{"formula": "ordered InP₀.₅As₀.₅", "sg": "Pm, No. 6", "case": "ordered Pm structure with 44% unlike-atom pairs", "xc": "PBE+D3(BJ)", "remark": "doubtful: it includes the strain energy of another functional's geometry", "ΔH_f [eV atom⁻¹]": -0.16}
{"formula": "Pd₂Co₃", "sg": "R-3m, No. 166", "case": "+0.8% isotropic strain within the (001) plane", "xc": "PBEsol", "net magnetization [μB per atom]": 1.19}
{"formula": "Ti (titanium)", "sg": "P6/mmm, No. 191", "xc": "EAM (force field)", "volume [Å3/atom]": 17.5, "experimental value": "Ti (P63/mmc): volume 17.66 Å³/atom (diffraction)"}
{"formula": "Sb₂O₅ (diantimony pentoxide)", "sg": "P2₁/c, No. 14", "case": "+1.6% isotropic strain within the (100) plane", "xc": "SCAN", "conduction-band effective mass [m0]": 0.23}
{"formula": "WZr₃Si₂Ge₂", "sg": "Pm, No. 6", "xc": "vdW-DF-cx", "DOS within ~0.2 eV of E_F [states/eV per atom]": 0.530}
{"formula": "MgCl2", "sg": "P42/mnm", "case": "-1% biaxial strain in the (001) plane", "xc": "PBE", "volume [Å3/atom]": 22.2, "experimental value": "unstrained MgCl2 (P-3m1): volume 22.68 Å³/atom (diffraction)"}
{"formula": "InAl₂P₃", "sg": "Pmm2, No. 25", "case": "-3.6% isotropic strain within the (010) plane", "xc": "MS2", "energy difference ΔE with respect to the unstrained lattice [meV atom⁻¹]": 30.74, "average in-plane stress (σ_xx + σ_yy)/2 (tensile > 0) [GPa]": -6.257}
{"formula": "NbMoS₂Se₂", "sg": "P-6m2, No. 187", "xc": "LDA", "DOS within ~0.2 eV of E_F [states/eV per atom]": 0.480}